At the PBE level, Sc₂Zn₂CP₂ (space group P6̄m2, No. 187) ((0001)-plane biaxial strain: -2.4%) shows an electronic DOS g(EF) of 0.188 states/eV per atom, an E(ε) − E(0) of 14.94 meV per atom and a mean biaxial stress (tension positive) of -6.041 GPa. At the PBE level, In2AsP (space group P-4m2) (+1% uniaxial strain along [001]) shows a length of lattice vector a of 4.279 Å, a lattice parameter c of 6.137 Å, a ρ of 4.957 g/cm3, an average nearest-neighbor distance of 2.618 Å, a shortest P–X distance (X in the first shell) of 2.603 Å and a longest P–neighbour distance in the first coordination sphere of 2.603 Å. At the MEAM (force field) level, Pd₅Cu₂ (space group C2/m, No. 12) (under +1.8% shear between [100] and [010]) shows an E(ε) − E(0) of 1.139 meV per atom and a shearing stress (τ) of 1.485 GPa. According to PBEsol, ZrTi₃Si₄ (space group Cc, No. 9) (biaxially strained by +1.5% in the (001) plane, cell otherwise fixed) has a DOS near EF (about ±0.4 eV) of 0.434 states/eV per atom. At the EAM (force field) level, CoPd (space group P6̄m2, No. 187) (under uniaxial strain of +0.75% in the [0001] direction) (remark: without LO-TO splitting) shows an ω_max(Γ) of 256 cm⁻¹. At the GFN1-xTB (tight binding) level, Ag (space group Fm-3m) shows a bulk modulus K of 113 GPa. In the lab, it shows a bulk modulus of 101.2 GPa (single crystal, from literature single-crystal elastic constants). At the rev-vdW-DF2 level, WSeTe (space group P3̄m1, No. 164) ((0001)-plane biaxial strain: -1%) shows an E(ε) − E(0) of 2.797 meV per atom and a mean biaxial stress (tension positive) of -1.926 GPa. At the r2SCAN level, rutile germanium oxide (space group P4₂/mnm, No. 136) (at a pressure of 9 GPa) shows a calculated electronic band gap of 2.8 eV. In the lab, GeO2 (rutile, P42/mnm) at ambient pressure shows a band gap of 4.6 eV.